With rVV10, we obtain for gamma-Ge3N4 (Fd-3m) an isotropic shear modulus of 149 GPa, an isotropic Young's modulus of 356 GPa, an isotropic Poisson's ratio of 0.197, an elastic constant C11 of 321 GPa, an elastic constant C12 of 133 GPa and an elastic constant C13 of 133 GPa. In experiments on Ge3N4 (Fd-3m), the shear modulus is 188 GPa (laser ultrasonics).

Calculations on lawrencite (iron dichloride) with r²SCAN+D4 yield a spin moment of Fe of 3.54 μB. Experiment gives it an ordered moment of 4.2 μB (for Fe, 4.2 K).

With r²SCAN+D3, we obtain for hexavanadium tridecaoxide (V6O13) (C2/m, No. 12) an isotropic shear modulus of 75.4 GPa, an isotropic Young's modulus of 200 GPa, an isotropic Poisson's ratio of 0.325, an elastic constant C11 of 329 GPa, an elastic constant C12 of 164 GPa and an elastic constant C13 of 104 GPa.

With r²SCAN+rVV10, we obtain for FeSi-type OsSi (P213) an energy of formation of -0.37 eV/atom. As measured, it has a formation enthalpy of -65.2 kJ/mol (298 K).